r2SCAN+D4 predicts that PtHfSe2S2 (P2/m) has a heat of formation of -0.99 eV atom⁻¹.
r2SCAN+rVV10 predicts that CsHgScS3 (Cmcm) has a heat of formation of -1.40 eV atom⁻¹.
r2SCAN gives CaBe2Si2 (I4/mmm) a heat of formation of -0.26 eV atom⁻¹.
r2SCAN+rVV10 predicts that KYCdTe3 (P6_3mc) has a heat of formation of -1.26 eV atom⁻¹.
r2SCAN predicts that Fe2Al (I4/mmm) has a heat of formation of -0.20 eV atom⁻¹.
LDA predicts that PbCd5Ti7O20 (P1) has a heat of formation of -2.61 eV atom⁻¹.
r2SCAN predicts that Cs2PoSe2 (Immm) has a heat of formation of -1.03 eV atom⁻¹.
r2SCAN+rVV10 predicts that NaAlSiO4 (Pna2_1) has a heat of formation of -3.00 eV atom⁻¹. In experiments on NaAlSiO4 (nepheline, P63), the formation enthalpy is -490.9 kcal/mol (298 K).
r2SCAN+rVV10 predicts that Cd3Te2I2 (P-4m2) has a heat of formation of -0.58 eV atom⁻¹.
r2SCAN predicts that Zr4Re3 (P6/mmm) has a heat of formation of -0.29 eV atom⁻¹.
r2SCAN predicts that Na8(HPO4)(PO4)2 (Pmn2_1) has a heat of formation of -2.27 eV atom⁻¹.
r2SCAN+rVV10 gives K2LiCoCl6 (P-3m1) a heat of formation of -1.74 eV atom⁻¹.
r2SCAN+rVV10 predicts that Bi2ThB2O8 (R-3m) has a heat of formation of -2.46 eV atom⁻¹.
r2SCAN+D3 gives BeCH4I2 (Ama2) a heat of formation of -0.39 eV atom⁻¹.
r2SCAN predicts that tantalum diselenide (Fd-3m) has a heat of formation of -0.86 eV atom⁻¹.
r2SCAN gives Zr3Cd (Pm-3m) a heat of formation of -0.08 eV atom⁻¹.
r2SCAN gives L12 scandium trialuminide a heat of formation of -0.48 eV atom⁻¹. As measured, it has a formation enthalpy of -174 kJ/mol (L12 ordered cubic, 300 K).
r2SCAN gives Ba2HfSbO6 (R3m) a heat of formation of -2.92 eV atom⁻¹.
r2SCAN gives ScSBr (Cmcm) a heat of formation of -2.10 eV atom⁻¹.
HSE06+D3 predicts that NbSe2Br2 (C2/m) has a heat of formation of -0.86 eV atom⁻¹.
r2SCAN+rVV10 predicts that NaPb2SbTe4 (Cmmm) has a heat of formation of -0.50 eV atom⁻¹.
r2SCAN+rVV10 predicts that LuCuTe2 (R3m) has a heat of formation of -0.97 eV atom⁻¹.
r2SCAN predicts that LaY6Ni (P-3m1) has a heat of formation of -0.04 eV atom⁻¹.
r2SCAN predicts that Ti3Fe4Ru2Si3 (I4/mmm) has a heat of formation of -0.65 eV atom⁻¹.
r2SCAN predicts that CaCu2P2 (P-3m1) has a heat of formation of -0.58 eV atom⁻¹.
PBEsol gives Na5PS4Br2 (Amm2) a heat of formation of -1.08 eV atom⁻¹.
r2SCAN+rVV10 predicts that GaSiS (R-3m) has a heat of formation of -0.49 eV atom⁻¹.
r2SCAN+rVV10 gives Li3Au2I5 (C222) a heat of formation of -0.78 eV atom⁻¹.
r2SCAN gives CuPaCl6 (P-31m) (spin-restricted) a heat of formation of -1.72 eV atom⁻¹.
PBEsol predicts that Li2CaZn (Fm-3m) has a heat of formation of -0.02 eV atom⁻¹.
r2SCAN gives LaSnH (Cmcm) a heat of formation of -0.82 eV atom⁻¹.
r2SCAN gives CuIn6 (P4/mmm) a heat of formation of 0.01 eV atom⁻¹.